Simulation summary

- orthorhombic Ru3MoZr2Si3 (Amm2, orthorhombic), uniaxial [100] strain of +1%: PBEsol volume 15 A^3/atom
- orthorhombic Mo2TiReTe8 (Pmm2, orthorhombic): PBEsol net spin moment 0.0 Bohr magnetons per atom
- tetragonal Zr2PbBaO6 (I-42m, tetragonal): MACE-MPA-0 (machine-learned potential) volume 15 A^3/atom
- orthorhombic H2MnFeO4 (Pmc21, orthorhombic): r²SCAN a-axis lattice constant 3.050 Å, lattice constant b 4.536 Å, lattice parameter c 9.750 Å, density 4.353 g/cm3, average nearest-neighbor distance 1.396 Å, shortest H–neighbor distance in the first coordination shell 0.990 Å
- BiSbI6, atomically thin sheet: PBEsol ionization energy 6.2 eV
- hexagonal VAlN2H (P-6m2, hexagonal): PET-OMat-S (machine-learned potential) volume 9 A^3/atom
- orthorhombic SiGe (Pmma, orthorhombic), under biaxial strain of -0.5% in the (001) plane: PET-OMat-S (machine-learned potential) (remark: without LO-TO splitting) highest Γ-point phonon frequency 472 1/cm [experimental value: Si0.5Ge0.5 (diamond-type random alloy, Fd-3m): highest zone-centre phonon = 490 cm⁻¹ (film, 300 K, Raman scattering)]
- rhombohedral In3AlO6 (R3, rhombohedral), under biaxial strain of -0.8% in the (0001) plane: PBE strain-induced change in total energy 1.810 meV atom⁻¹, mean biaxial stress (tension positive) -2.898 GPa
- KAlHf2O6 (Fm-3m): MACE-MPA-0 (machine-learned potential) G_VRH 66.45 GPa, Hill Young's modulus E_H 172.7 GPa, elastic tensor component C11 305.6 GPa, elastic tensor component C12 62.77 GPa, elastic tensor component C44 43.32 GPa, Voigt-Reuss-Hill Poisson ratio ν_VRH 0.300
- trigonal NbSi4C5 (P3m1, trigonal): PBE density 3.904 g/cm3, average nearest-neighbor distance 1.923 Å, a-axis lattice constant 3.140 Å, lattice parameter c 13.22 Å, mean distance d_avg of the 4 nearest atoms from the Nb site 2.079 Å
- tetragonal InCaRbP2 (P-4m2, tetragonal), under biaxial strain of +1.2% in the (001) plane: PBEsol a-axis lattice constant 4.676 Å, lattice parameter c 7.740 Å, density 2.966 g/cm3, average nearest-neighbor distance 2.867 Å, shortest P–neighbor distance in the first coordination shell 2.739 Å, maximum first-shell bond length around phosphorus 2.739 Å
- trigonal SnSi11 (P3m1, trigonal), under biaxial strain of -0.75% in the (0001) plane: PBEsol near-Fermi-level density of states (DOS, window half-width ≈ 0.4 eV) 0.085 states/eV per atom, strain-induced change in total energy 1.595 meV atom⁻¹, mean biaxial stress (tension positive) -1.560 GPa